Task: estimate the r²SCAN result for Y2HfO5 (Cmcm).
Answer: enthalpy of formation -3.8 eV/atom

Task: estimate the GGA-PBEsol result for Ca₄Sc₂Ga₄O₁₃ (I-42m).
Answer: polycrystalline shear wave velocity 2.650 km/s and Debye temperature from elastic constants 350.8 K

Task: estimate the optB88-vdW result for zircon-type ScVO₄.
Answer: volume per atom 12 Å³ per atom
When it is measured, the volume is 11.72 Å³/atom (diffraction).

Q: What does HSE give for NbNiAl (F-43m) (remark: doubtful: it includes the strain energy of another functional's geometry)?
A: The enthalpy of formation is -0.4 eV/atom.

Task: estimate the r²SCAN result for D022 TaPt3 (I4/mmm).
Answer: density of electronic states g(E) within roughly 0.2 eV on either side of the Fermi level 0.358 states/eV per atom and average electron speed at the Fermi level 5.627 10⁵ m/s

Q: What does r²SCAN give for B2 RuAl (Pm-3m)?
A: The electron-phonon resistivity at 300 K is 7 micro-ohm cm.
As measured, it has a resistivity of 14.3 μΩ cm (polycrystal, 300 K, van der Pauw).

Task: estimate the GGA-PBEsol result for Cu2HgSiSeS3 (Cm).
Answer: longitudinal sound velocity v_l (polycrystalline) 4.587 km/s, polycrystalline shear wave velocity 2.259 km/s and Debye temperature from elastic constants 280.3 K

Task: estimate the r²SCAN result for MgPt₂In (Fm-3m).
Answer: enthalpy of formation -0.7 eV/atom

Task: estimate the GW (G0W0@r2SCAN) result for Al3P2Sb (I-4m2).
Answer: calculated energy gap 1.8 eV

Q: What does B3LYP give for PbFe₂I₆ (C2/m)?
A: The magnetization M is 0.9 μB per atom.

Task: estimate the DSH result for MgTiIrAl (F-43m).
Answer: calculated energy gap 1.4 eV

Task: estimate the r²SCAN result for ordered GaP₀.₆Sb₀.₄ (R3m) (-0.8% uniaxial strain parallel to [11-20]).
Answer: E_strain 0.537 meV/atom and uniaxial stress σ (positive in tension) -0.921 GPa

Q: What does WC give for ZrMo3C2N2 (Pmmm) (on the lattice of ZrNb3C2N2)?
A: The density of electronic states g(E) within roughly 0.2 eV on either side of the Fermi level is 0.683 states/eV per atom.

Task: estimate the rMS-RPBEl result for Ba₂MnO₃ (Immm) (constrained to the Sr₂MnO₃ lattice).
Answer: magnetization M 0.5 μB per atom

Task: estimate the r²SCAN result for CuCdAlTe₃ (Cm).
Answer: softest optical mode frequency at q = 0 (negative if unstable) 42.05 1/cm, lattice thermal conductivity at 300 K, averaged over x, y and z 5.613 W m⁻¹ K⁻¹ and mean κ_lat of the monoisotopic crystal at T = 300 K 5.700 W m⁻¹ K⁻¹

Task: estimate the GGA-PBEsol result for WRuAl₂ (I4/mmm).
Answer: volume per atom 14 Å³ per atom